Calculations on InGaBP3 [P3m1, trigonal] with PET-OMat-S+D3(BJ) (machine-learned potential) (remark: without LO-TO splitting) yield an ω_max(Γ) of 726 cm-1. With DFT-HSE06, we obtain for dolomite (CaMgC2O6) (+0.5% uniaxial strain along [0001]) a calculated E_gap of 7.2 eV. Calculations on gamma′-Ni3Al with MACE-MPA-0 (machine-learned potential) (remark: without LO-TO splitting) yield an ω_max(Γ) of 302 cm-1. Calculations on Al2Se3 (aluminum selenide) [Cc, monoclinic] with DFT-HSE06 yield a formation energy from the elements of -1.0 eV/atom. Experiment gives it a formation enthalpy of -566.8 kJ/mol, or -1.175 eV/atom (powder, 298 K, tabulated standard enthalpy of formation). Calculations on GeSiC2 [P-4m2, tetragonal] (+3% biaxial strain in the (001) plane) with DFT-r2SCAN yield an E(ε) − E(0) of 24.38 meV/atom and a mean in-plane stress (negative in compression) of 11.37 GPa. With DFT-PBEsol, we obtain for GaAl2BN4 [I-42m, tetragonal] (-3% biaxial strain in the (001) plane, other dimensions held) an E(ε) − E(0) of 29.72 meV/atom and a mean in-plane stress (negative in compression) of -17.84 GPa. Calculations on Ti4Si3Ge [C2/m] with DFT-r2SCAN yield a mean atomic volume of 15 Å³ per atom. Calculations on Y2ScInN4 (yttrium scandium indium nitride) [P4mm, tetragonal] (+1% biaxial strain in the (001) plane) with DFT-HSE06 yield a calculated E_gap of 1.5 eV.